Calculated properties

| Compound | Space group | System | Theory | Volume per atom [Å3/atom] | measured |
|---|---|---|---|---|---|
| rock-salt TiC | Fm-3m | 2.5 GPa | MACE-MPA-0 (machine-learned potential) | 10.1 | TiC (Fm-3m) at ambient pressure: volume 10.13 Å³/atom (diffraction) |
| Ni3Sn2Sb2 | Cm | (001) biaxial strain, ε = -0.8% | PET-OMat-S (machine-learned potential) | 18.3 | - |
| NbAg2 | I4/mmm | 9 GPa | PET-OMat-S (machine-learned potential) | 16.6 | - |
| BaSnO2S | P4/mmm | at 1.5 GPa | DFT-LDA | 17.3 | - |